Simulation summary

Tl2PdCl4 (P4/mmm) by MACE-MPA-0 (machine-learned potential) -> enthalpy of formation -0.95 eV/atom
chalcopyrite CuGaSe₂ (No. 122), (001) biaxial strain, ε = +2.4% by PBE+D3 (remark: doubtful: the gap is so narrow that the bands may be crossed or inverted) -> computed direct band gap 0.091 eV [experiment: unstrained CuGaSe2 (chalcopyrite, I-42d): band gap = 1.7 eV (298 K)]
rhombohedral Pb7 S4 Se3 (No. 166), -2% [112̄0] uniaxial strain by PBEsol -> V/N 26.6 Å^3/atom
tetragonal As2 Mg3 O2 Sr2 (No. 139) by PBEsol -> V/N 18.5 Å^3/atom
orthorhombic Co1 Fe1 Ni1 Pt1 (No. 47), (001) biaxial strain, ε = -1% by LDA -> magnetic moment 1.32 μB per atom [experiment: unstrained Fe0.25Co0.25Ni0.25Pt0.25 (alloy, Fm-3m): saturation moment per atom = 1.464 μB (magnetization isotherm at 50 K)]
Mo2 Re1 S3 Se3, free-standing 2D crystal, -1.5% in-plane biaxial strain by PBEsol (remark: doubtful) -> work function 4.09 eV
Pd3Co5Si8 (Cm), +3% uniaxial strain along [100] by PBE -> longest Si bond length in the first coordination shell 2.696 angstrom, average transverse strain -1.030 %
tetragonal O4 Pa1 Y1 (No. 141) by MACE-MPA-0+D3(BJ) (machine-learned potential) -> C44 54.33 GPa, isotropic Poisson ratio (VRH) 0.335, longitudinal acoustic velocity (polycrystalline average) 6.096 km s⁻¹, polycrystalline transverse sound velocity 3.035 km s⁻¹, Debye temperature derived from elastic moduli 432.0 K
Rb2LiRhBr6 (P-3m1) by PBEsol -> ρ_calc 4.293 g cm⁻³, average nearest-neighbor distance 2.713 angstrom, cell length a 7.284 angstrom, lattice parameter c 6.398 angstrom, average of the 2 shortest interatomic distances from the Br site 2.575 angstrom
Pd (Fm-3m) by vdW-DF-cx -> K_0 198 GPa [experiment: bulk modulus = 189 GPa (fcc)]
Zn2SSe (P3m1), +1% uniaxial strain along [11-20] by SevenNet-0 (machine-learned potential) -> frequency of the lowest Γ-point optical mode (negative values denote imaginary frequencies) 67.56 cm^-1
trigonal Gd1 La1 O2 S1 (No. 156), +1.5% [112̄0] uniaxial strain by PBE -> cell length a 3.971 angstrom, lattice parameter c 6.788 angstrom, ρ_calc 6.388 g cm⁻³, average nearest-neighbor distance 2.458 angstrom, shortest center-to-vertex distance in the La coordination polyhedron 2.392 angstrom, longest La bond length in the first coordination shell 2.415 angstrom
orthorhombic Ge1 Ni1 Pt1 Si1 (No. 26), (001) biaxial strain, ε = +1% by vdW-DF-C09 -> N(E) within ~0.2 eV of E_F 0.267 states/eV per atom
half-Heusler YNiBi by GW (G0W0@PBEsol) -> computed direct band gap 1.080 eV
tetragonal As2 Sb2 Zn4 Zr1 (No. 123) by PBEsol -> C33 155.8 GPa, C44 21.46 GPa
rhombohedral Al1 O3 Y1 (No. 155), under uniaxial strain of +2.4% in the [11̄00] direction, other dimensions fixed by HSE06 -> computed direct band gap 5.784 eV
cubic LaAlO₃ (No. 221), (001) biaxial strain, ε = +1.6% by CHGNet 0.3.0 (machine-learned potential) (remark: without LO-TO splitting) -> top zone-centre optical mode 639 cm^-1
monoclinic ordered Mg₀.₅Zn₀.₅O (No. 12), +3% [010] uniaxial strain by PBEsol -> V/N 9.7 Å^3/atom
orthorhombic C1 Si1 Ti2 (No. 59) by PBE -> V/N 13.3 Å^3/atom
cubic Cl1 Na1 (No. 225), same cell size and shape as NaBr by PBEsol (remark: without LO-TO splitting) -> top zone-centre optical mode 98 cm^-1 [experiment: Cl1 Na1 (Fm-3m): highest zone-centre phonon = 164 cm⁻¹ (film, far-infrared transmission)]
trigonal Bi5 Sb1 Te6 (No. 156) by PBE+D3(BJ) -> enthalpy of formation -0.17 eV/atom
IrPd2NiSi2 (P3m1) by PET-OMat-S (machine-learned potential) -> G_H 43.90 GPa, VRH-averaged elastic modulus E 120.0 GPa, C11 275.5 GPa, C12 171.1 GPa, C13 139.6 GPa, C33 126.5 GPa
Te2 W1, free-standing 2D crystal, +4% in-plane uniaxial strain perpendicular to the shortest lattice vector, other dimensions fixed by MACE-MPA-0 (machine-learned potential) -> energy relative to the unstrained structure 17.56 meV per atom, uniaxial stress (tension positive) 3.690 N/m
monoclinic C1 O8 Si3 (No. 5) by PBE -> average of the 4 shortest interatomic distances from the C site 1.399 angstrom